1. pyrolusite (MnO2), (100)-oriented surface, 11.1 Å thick: PBE (remark: not the ground state; doubtful) spin polarization ratio near the Fermi energy 97.71 %
2. VCrO2Cl2, two-dimensional structure: PBEsol (remark: doubtful) E_vac − EF 5.22 eV
3. MgPb4SnS6 (space group P2/m): PBE enthalpy of formation -0.64 eV/atom
4. YNbSi4 (space group Amm2, orthorhombic), (010)-oriented surface, 7.3 Å thick: PBE DOS near EF (about ±0.2 eV) 0.587 states/eV per atom
5. HfSnSe4 (space group P2/m): r2SCAN+D3(BJ) average volume per atom 25.9 Å3/atom
6. TiNbC2 (space group R-3m, rhombohedral), (11-20)-oriented surface, 7.7 Å thick: PBE DOS near EF (about ±0.2 eV) 0.349 states/eV per atom
7. AuZnGa (space group P31m, trigonal), In_Au (next to 6 Ga and 3 Zn), 1 out of 9: optB88-vdW (remark: doubtful: it includes the strain energy of another functional's geometry) energy of substitution 1.30 eV
8. PdTa2S3TeSe2, two-dimensional structure: PBE DOS near EF (about ±0.4 eV) 0.226 states/eV per atom, mixing energy relative to isostructural PdTa2S3Se3 and PdTa2S3Te3 sheets 6.731 meV/atom
9. Zr2VN3 (space group P-3m1), (10-10) surface, 8.1 Å film: PET-OMAD-S (machine-learned potential) surface energy per unit area 2.48 J m-2
10. K2GeAs2 (space group Ibam), neutral Li interstitial, 30-atom cell: PBEsol largest displacement magnitude among host-lattice atoms 0.488 Å
11. In3GaSe3S (space group P3m1, trigonal), neutral v_S, 32-atom simulation cell: r2SCAN+D3(BJ) mean outward relaxation of the nearest neighbours around the defect -0.226 Å, largest displacement magnitude among host-lattice atoms 0.226 Å
12. Nb, vanadium at a substitutional site, 1 out of 32: PBE (remark: doubtful) DOS near EF (about ±0.4 eV) 1.403 states/eV per atom
13. aragonite-type PbCO3, (010)-oriented surface, 10.5 Å thick: PBEsol ionization potential (IP) 6.76 eV
14. CsSrICl2 (space group P4mm): PBEsol conduction-band effective mass 0.38 m0
15. wurtzite SnC (space group P63mc, hexagonal): HSE06@PBE calculated Eg 1.74 eV
16. BaHg (space group Pm-3m, cubic), neutral v_Ba, 32-atom simulation cell, Hg-rich chemical potentials: PBE energy of formation 0.59 eV
17. anti-rutile Ti2N: PBE enthalpy of formation -1.33 eV/atom; vs experiment: formation enthalpy -397.4 kJ/mol (handbook value quoted as experimental)
18. thortveitite-type In2Ge2O7, (110)-oriented surface, 10.5 Å thick: HSE06@PBE ionization potential (IP) 8.82 eV
19. ordered ZnSe0.6Te0.4 (space group Imm2, orthorhombic), (100)-oriented surface, 8.2 Å thick: Stillinger-Weber (force field) surface energy per unit area 0.82 J m-2
20. ordered Cd0.5Zn0.5Te (space group Pmn21, orthorhombic), (100)-oriented surface, 4.5 Å thick: PBE surface energy per unit area 0.15 J m-2
21. Ti2Ag (space group I4/mmm), (001) surface, 11.9 Å film: LDA E_vac − EF 4.27 eV
22. ordered W0.5Mo0.5O3 (space group P4cc, tetragonal), vanadium replacing Mo, 1 out of 4: PBEsol energy of substitution 1.03 eV
23. ordered Sn0.25Si0.75C (space group P-43m, cubic), Ga_Si, 1 out of 12: PBE (remark: doubtful) total magnetization of the cell 0.351 Bohr magnetons, highest spin magnetic moment among all atomic sites 0.015 Bohr magnetons
24. MgAu2PbSn2 (space group R3m, rhombohedral), Ge_Sn (3-fold site), doped with 7.14% germanium: r2SCAN DOS near EF (about ±0.4 eV) 0.378 states/eV per atom
25. FeB-type TiSi (space group Pnma, orthorhombic), (100)-oriented surface, 13.1 Å thick: PBEsol E_vac − EF 3.01 eV
26. SrMn2As2 (space group P-3m1, trigonal), (11-20)-oriented surface, 4.0 Å thick: PBEsol (remark: not the ground state) mean nearest-neighbour distance 2.480 Å, z_max − z_min of the slab's atomic positions 2.225 Å, minimum interatomic distance 2.344 Å
27. MgZn2O3 (space group Pmm2, orthorhombic), Ag_Zn (site 3 of 3), doped with 6.25% silver: PBE+D4 total magnetization of the cell 1 Bohr magnetons, highest spin magnetic moment among all atomic sites 0.272 Bohr magnetons
28. α-MgH2 (space group P42/mnm), (001) surface, 18.0 Å film: r2SCAN+D4 EA 1.66 eV
29. Cs4CdAsP (space group R3m, rhombohedral), (11-20)-oriented surface, 6.2 Å thick: PBEsol ionization potential (IP) 1.77 eV
30. ordered Mg0.5Zn0.5O (space group P3m1, trigonal), (11-20)-oriented surface, 8.2 Å thick: PBE+D3(BJ) ionization potential (IP) 5.73 eV
31. InGaAlAs3 (space group P3m1, trigonal), (11-20)-oriented surface, 6.2 Å thick: r2SCAN+rVV10 (remark: doubtful: it includes the strain energy of another functional's geometry) surface energy per unit area 0.83 J m-2
32. BiVO4 (space group P4/nbm, tetragonal), (100)-oriented surface, 5.6 Å thick: PBE (remark: doubtful: it includes the strain energy of another functional's geometry) surface energy per unit area 0.06 J m-2